{"formula": "triclinic InTeH", "sg": "P1, No. 1", "case": "germanium atom occupying an indium lattice site (site 2 of 2), 1 in 8", "xc": "HSE06+D3(BJ)", "calculated largest eigenvalue gap in the neighborhood of the Fermi level [eV]": 0.720, "calculated gap between the highest occupied and lowest unoccupied levels [eV]": 0.000}
{"formula": "monoclinic Mo3VS5Se3", "sg": "Pm, No. 6", "case": "neutral selenium vacancy (site 1 of 3), 24-atom cell, from the pure elements", "xc": "r2SCAN+D3(BJ)", "E_form [eV]": 2.96}
{"formula": "ZrNi2Si", "sg": "P63/mmc", "case": "(10-10) surface, 6.8 Å film", "xc": "r2SCAN meta-GGA", "nearest-neighbor distance averaged over all atoms [Å]": 2.395, "geometric slab thickness excluding atomic radii [Å]": 5.407, "minimum nearest-neighbour distance [Å]": 2.311}
{"formula": "orthorhombic MgZn2O3", "sg": "C2221, No. 20", "xc": "HISS", "calculated Eg^dir [eV]": 4.176, "measured": "MgZn2O3 (alloy, P63mc): band gap = 3.99 eV (film, optical transmission)"}
{"formula": "Y3NiZn2Al3", "sg": "P-62m", "case": "(10-10) surface, 12.0 Å film", "xc": "HISS", "calculated E_gap [eV]": 0.00}
{"formula": "orthorhombic ordered Ta0.25Nb0.75O2", "sg": "Immm, No. 71", "xc": "MACE-MPA-0 (machine-learned potential)", "bulk elastic modulus [GPa]": 236}
{"formula": "cubic ScMnRh2", "sg": "Fm-3m, No. 225", "case": "gold atom occupying a rhodium lattice site, 1 in 16", "xc": "DFT (PBEsol)", "remark": "doubtful", "total spin magnetic moment of the cell [μB]": 36.06}
{"formula": "monoclinic LaSe2", "sg": "C2/m, No. 12", "case": "antimony atom occupying a selenium lattice site (next to 4 La and 1 Se), 1 in 16", "xc": "rVV10", "remark": "doubtful: it includes the strain energy of another functional's geometry", "substitution energy [eV]": 2.00}
{"formula": "IrRh5Al6", "sg": "C2/m", "case": "Zn substituting for Al (next to 2 Ir and 6 Rh), 1 in 18", "xc": "DFT-LDA", "near-Fermi-level density of states (DOS, window half-width ≈ 0.4 eV) [states/eV per atom]": 0.300}
{"formula": "monoclinic ZnCd5Se3Te2S", "sg": "Pm, No. 6", "xc": "PET-MAD-S 1.6 (machine-learned potential)", "formation enthalpy [eV per atom]": -0.70}
{"formula": "tetragonal Cs2UO4 (100)", "sg": "I4/mmm, No. 139", "case": "4.4 Å film", "xc": "HSEsol", "calculated E_gap [eV]": 3.70}
{"formula": "Pd4CoCu3O8", "sg": "R-3m", "xc": "r2SCAN meta-GGA", "formation enthalpy [eV per atom]": -0.73}
{"formula": "tetragonal MgMnGe (100)", "sg": "P4/nmm, No. 129", "case": "3.8 Å film", "xc": "MACE-MPA-0 (machine-learned potential)", "surface formation energy [J/m²]": 1.12}
{"formula": "monoclinic La3Pt4Ga4", "sg": "C2/m, No. 12", "case": "zinc atom occupying a platinum lattice site (6-fold site), 1 in 12", "xc": "optB88-vdW", "near-Fermi-level density of states (DOS, window half-width ≈ 0.4 eV) [states/eV per atom]": 0.503}
{"formula": "hexagonal Sr3RhN3 (0001)", "sg": "P63/m, No. 176", "case": "13.1 Å film", "xc": "r2SCAN+SOC", "electron work function [eV]": 2.84}
{"formula": "hexagonal Ni3Fe (0001)", "sg": "P63/mmc, No. 194", "case": "6.0 Å film", "xc": "PBEsol+DMFT", "highest long-lived on-site d-electron moment in the paramagnetic (PM) phase [μB]": 2.731, "largest equal-time local magnetic moment of any d shell [μB]": 2.882}